With PBE, we obtain for SnZnTl2S4 (No. 12) a volume per atom of 24.2 Å^3/atom.

With PBE+D3(BJ), we obtain for LiAlSn2P4 (I-4) a formation energy from the elements of -0.28 eV/atom.

Calculations on PtGeSeTe (R3m) with MACE-MPA-0 (machine-learned potential) yield an elastic modulus C11 of 78.13 GPa, an elastic modulus C12 of 86.05 GPa, an elastic modulus C13 of 50.61 GPa, an elastic modulus C33 of 68.29 GPa and an elastic modulus C44 of -59.98 GPa.

Calculations on MgSc2PbO6 (P-6m2) with LDA (remark: doubtful: it includes the strain energy of another functional's geometry) yield a formation energy from the elements of -2.74 eV/atom.

Calculations on AuAg2Bi2 (Cmce) with PET-OMAD-S (machine-learned potential) yield a volume per atom of 22.5 Å^3/atom.

With Stillinger-Weber (force field), we obtain for wurtzite ZnS (biaxial ε_∥ = -1%, (0001) plane) a volume per atom of 19.6 Å^3/atom. As measured, unstrained ZnS (P63mc) has a volume of 19.81 Å³/atom (diffraction).

Calculations on TiZrHf2O8 (No. 111) (biaxial ε_∥ = -1.5%, (001) plane) with PET-OMat-S (machine-learned potential) yield a minimum optical phonon frequency ω_min at the Γ point (imaginary modes negative) of 83.73 cm⁻¹.

With PBEsol, we obtain for 413 MAX phase AlTi4N3 (biaxial ε_∥ = +2%, (0001) plane) (remark: without LO-TO splitting) a highest Γ-point phonon frequency of 603 cm⁻¹. Experiment gives unstrained AlTi4N3 (P63/mmc) a highest zone-centre phonon of 596 cm⁻¹ (highest Raman-active mode, E1g, Raman spectroscopy).

With PBEsol, we obtain for a sheet of Mo4Se7S (-1% biaxial strain in its plane) a ⟨d_NN⟩ of 2.467 Å, a thickness between the outermost atoms of 3.397 Å, a shortest Mo–neighbor distance in the first coordination shell of 2.383 Å and a longest Mo bond length in the first coordination shell of 2.514 Å.

With rev-vdW-DF2, we obtain for MoVO5 (No. 85) (biaxial ε_∥ = +1.2%, (001) plane) a DOS near E_F (about ±0.4 eV) of 0.241 states/eV per atom, a spin polarization near E_F of 24.86 %, a largest local magnetic moment (spin contribution) of 0.589 Bohr magnetons, a strain-induced change in total energy of 0.680 meV atom⁻¹ and a mean in-plane stress σ_∥ (positive = tensile) of 1.026 GPa. In the lab, unstrained MoVO5 (P4/n) shows an ordered moment of 0.41 μB (for V, 2 K, neutron powder diffraction).

With PBE, we obtain for ZrHfCN (No. 156) a formation energy from the elements of -1.21 eV/atom.

With optB88-vdW, we obtain for GaAs (remark: without LO-TO splitting) a highest Γ-point phonon frequency of 252 cm⁻¹. Experiment gives GaAs (F-43m) a highest zone-centre phonon of 269.1 cm⁻¹ (polycrystal, 295 K, micro-Raman).

Calculations on ZnMg5S6 (No. 12) (+2% strain along [100], no Poisson relaxation) with PBEsol yield an orientationally averaged effective hole mass (harmonic average) of 0.698 m_0, a strain-induced change in total energy of 3.048 meV atom⁻¹ and a longitudinal stress in uniaxial tension (+) or compression (−) of 2.942 GPa.

Calculations on a sheet of GaIn3Te4 with HSE06@PBE yield an E_vac − E_VBM of 5.72 eV.

Calculations on ferroelectric orthorhombic HfO2 with PBEsol yield a longest O bond length in the first coordination shell of 2.223 Å.

With MACE-MPA-0 (machine-learned potential), we obtain for Pd2PtCoSi4 (No. 6) (uniaxial [010] strain of +2%) a volume per atom of 14.2 Å^3/atom.

With r2SCAN+rVV10, we obtain for SnGe3O8 (No. 65) a volume per atom of 10.0 Å^3/atom.

With PBE+D3(BJ), we obtain for epsilon-InSe an elastic modulus C33 of 33.11 GPa and an elastic modulus C44 of 10.31 GPa.

With LDA, we obtain for Ti2AlCuO6 (No. 123) a volume per atom of 10.5 Å^3/atom.

With PBEsol, we obtain for TiNb2ZrSi4 (No. 25) (remark: doubtful: it includes the strain energy of another functional's geometry) a formation energy from the elements of -0.49 eV/atom.

With PBEsol+SOC, we obtain for a sheet of WSSe (+1.6% equibiaxial in-plane strain) a calculated direct band gap of 1.341 eV.

Calculations on GeSb2S4 (No. 160) (biaxial ε_∥ = +1.5%, (0001) plane) with rev-vdW-DF2 yield a strain perpendicular to the (0001) plane of -1.655 %.

Calculations on VHf2Se3Te3 (No. 156) with PBE yield a magnetic moment of 0.13 μB per atom.

With PBE, we obtain for PbGe2SnTe5 (No. 156) (+3% biaxial (0001) strain at constant perpendicular cell length) a DOS near E_F (about ±0.2 eV) of 0.485 states/eV per atom.